{"compound": "KMnO2", "space_group": "I-42d", "method": "PET-OMat-S (machine-learned potential)", "lowest optical phonon at the zone centre (negative if imaginary) [cm⁻¹]": 106.7}
{"compound": "chalcopyrite copper gallium diselenide", "system": "under 6 GPa", "method": "PBEsol", "volume [Å³/atom]": 20.2, "experiment": "CuGaSe2 (I-42d) at ambient pressure: volume 21.76 Å³/atom (293 K, diffraction)"}